Simulation summary

Q: What does hybrid DFT (HSE06) give for AlGa2AsO7 (space group Cm) (on the lattice of AlGa2PO7)?
A: The calculated minimum direct energy gap is 5.457 eV.

Task: estimate the SOGGA result for ZnRuGa (space group Pmmm).
Answer: lowest ω_opt(Γ) (< 0 if imaginary) 108.6 cm⁻¹

Task: estimate the DFT (LDA) result for MoPtAl2 (space group P4/mmm).
Answer: atomic volume 14.2 Å3/atom

Task: estimate the DFT (r2SCAN) result for ordered Ba0.5Sr1.5MgAs2 (space group Cm).
Answer: lowest ω_opt(Γ) (< 0 if imaginary) 68.71 cm⁻¹, average electronic part of the relative permittivity 7.611 and mean long-wavelength refractive index 2.759

Q: What does hybrid DFT (HSE06) give for ordered In0.25Al0.75Sb (space group P3m1) (+3% biaxial strain in the (11-20) plane)?
A: The lowest ω_opt(Γ) (< 0 if imaginary) is 37.13 cm⁻¹.

Task: estimate the rVV10 result for ZnPSe3 (space group R-3).
Answer: average electron effective mass 0.14 m₀

Q: What does AM05 give for ZrRuFeSi (space group Imm2)?
A: The atomic volume is 13.6 Å3/atom.

Experiment gives CaCN2 (R-3m) a volume of 14.54 Å³/atom (diffraction).
Q: What does PET-OMAD-S (machine-learned potential) give for CaCN2 (space group R-3m)?
A: The atomic volume is 14.3 Å3/atom.

Q: What does DFT (r2SCAN) give for ordered In0.5Al0.5P0.5Sb0.5 (space group P-4m2)?
A: The atomic volume is 27.3 Å3/atom.

Task: estimate the hybrid DFT (HSE06) result for Hf2Zr2CN3 (space group P4mm).
Answer: formation energy per atom -1.64 eV/atom

Task: estimate the r2SCAN0 result for BiSbGeO5 (space group Cm) (+2.4% uniaxial strain along [001]).
Answer: atomic volume 14.6 Å3/atom

Q: What does DFT-PBEsol give for Cu2SiO4 (space group I-42d) (remark: doubtful: two programs disagree under PBEsol)?
A: The total magnetic moment per atom is 0.18 μB per atom.

Task: estimate the DD-PBE0 result for BeZn3O4 (space group I-42m).
Answer: calculated energy band gap 4.13 eV

Q: What does DFT-PBEsol give for Sr3Ca2ZnN3Cl3 (space group Cm)?
A: The bulk elastic modulus is 57 GPa.

Q: What does DFT (r2SCAN) give for SnSi5 (space group Cmc21)?
A: The average electron effective mass is 0.26 m₀.

Task: estimate the N12 result for InAl3B2As6 (space group P3m1).
Answer: atomic volume 20.1 Å3/atom

Task: estimate the PET-OMAD-S (machine-learned potential) result for Ca4Pd4ZnAg (space group C2/m).
Answer: formation energy per atom -0.63 eV/atom

Q: What does DFT-PBEsol give for K2AgSb (space group Cmcm)?
A: The average electronic part of the relative permittivity is 7.569 and the mean long-wavelength refractive index is 2.751.

Q: What does DFT-PBEsol give for MoPt2Zn (space group P4/mmm) (on the lattice of MoRh2Zn)?
A: The mean density of states in a window of roughly ±0.2 eV centred on EF is 0.623 states/eV per atom and the average vF is 4.099 10⁵ m/s.

Q: What does optB88-vdW give for chalcopyrite ZnSiSb2 (+1% biaxial strain in the (100) plane, other dimensions held)?
A: The E_strained − E_unstrained is 1.889 meV atom⁻¹ and the half-trace of the in-plane stress tensor (compression negative) is 1.086 GPa.

Task: estimate the DFT-PBEsol result for ordered PbSe0.8Te0.2 (space group I4/mmm).
Answer: modulus of rigidity (Hill average) 29.05 GPa, E_VRH 73.27 GPa, C11 88.81 GPa, C12 54.99 GPa, C13 9.62 GPa and C33 133.9 GPa

Task: estimate the PET-OMat-S (machine-learned potential) result for Cs2AuSb (space group Cmcm).
Answer: formation energy per atom -0.53 eV/atom

Q: What does DFT-PBEsol give for CaAl2Si2-type BaCd2As2 (at 2 GPa)?
A: The atomic volume is 25.8 Å3/atom.

Q: What does hybrid DFT (HSE06) give for Hf4AlPC2 (space group P-6m2)?
A: The formation energy per atom is -0.99 eV/atom.